When Y2O3 (cubic, Ia-3) is measured, the band gap is 5.6 eV. Within DFT-PBEsol, Y₂O₃ (yttrium oxide) (space group P4̄m2, tetragonal) is found to have a computed smallest direct gap of 1.623 eV.
TaNb₂C₃ (tantalum niobium carbide) (space group P3̄m1, trigonal) ((0001)-plane biaxial strain: -0.8%) was studied in DFT-PBE, where its unit-cell parameter a equals 3.139 Å, its length of lattice vector c equals 7.803 Å, its theoretical density equals 10.04 g/cm³, its nearest-neighbor distance averaged over all atoms equals 2.225 Å, its shortest Nb–neighbor distance in the first coordination shell equals 2.226 Å and its longest Nb bond length in the first coordination shell equals 2.242 Å.
TiWO₅ (titanium tungsten oxide) (space group Amm2, orthorhombic) ((010)-plane biaxial strain: +3%) was studied in DFT (LDA), where its longest O bond length in the first coordination shell equals 2.042 Å and its (010) out-of-plane strain equals -1.618 %.
Within WC, Ni₂CuInSb (nickel copper indium antimonide) (space group P3m1, trigonal) is found to have a N(E) within ~0.2 eV of E_F of 0.370 states/eV per atom.
Within DFT-r2SCAN, Mg₄SnSiO₈ (space group F4̄3m, cubic) is found to have a heat of formation of -2.77 eV atom⁻¹.
Mg₂ZnO₃ (magnesium zinc oxide) (space group P3̄m1, trigonal) ((0001)-plane biaxial strain: +2.4%) was studied in GW (G₀W₀@PBE), where its computed smallest direct gap equals 5.356 eV.
C2Ge5Si5 (space group P3m1) was studied in DFT-PBEsol, where its heat of formation equals 0.38 eV atom⁻¹.
Within MACE-MPA-0 (machine-learned potential), MgNiPCl (space group I4̄m2, tetragonal) is found to have a lowest zone-centre optic mode frequency (negative when imaginary) of -91.75 cm⁻¹.
Within DFT-PBEsol, CdFeO2 (space group P4/mmm) (on the lattice of CaFeO2) is found to have a N(E) within ~0.2 eV of E_F of 0.529 states/eV per atom, an average Fermi velocity of 3.627 10⁵ m/s, a spin polarization ratio near the Fermi energy of -61.23 % and a maximum local spin moment of 2.748 Bohr magnetons.
Within PBE+D3(BJ), NbW₃S₃Se₅ (space group Pm, monoclinic) is found to have a N(E) within ~0.4 eV of E_F of 0.249 states/eV per atom.
Within DFT-HSE06, La₂Si₂O₇ (space group P2₁/m, monoclinic) (under biaxial strain of +1.5% in the (001) plane, other dimensions fixed) is found to have a computed E_g of 6.60 eV.
Within PBE+D4, InGa3AlSb5 (space group Imm2) (-1.2% biaxial strain in the (001) plane) is found to have a volume of 29.9 A^3/atom.
Within DFT-PBEsol, GaAl₃O₆ (gallium aluminum oxide) (space group R3, rhombohedral) (sheared by +3.6% between the [112̄0] and [0001] axes) is found to have an electron effective mass of 0.38 mₑ.
Experimentally, Fe0.5Pd0.5 (alloy, Fm-3m) has a saturation moment per atom of 1.604 μB. L10 FePd (magnetic ordering: ferromagnetic) was studied in WC, where its total magnetic moment per atom equals 1.61 μB per atom.
Within DFT-r2SCAN, GeSiCSn (space group P3m1, trigonal) (remark: doubtful: it includes the strain energy of another functional's geometry) is found to have a heat of formation of 0.47 eV atom⁻¹.
Within PET-MAD-S 1.6 (machine-learned potential), rock-salt SiC ((001)-plane biaxial strain: +1%) is found to have a total energy per atom referenced to zero strain of 2.479 meV per atom and a mean in-plane stress σ_∥ (positive = tensile) of 4.667 GPa.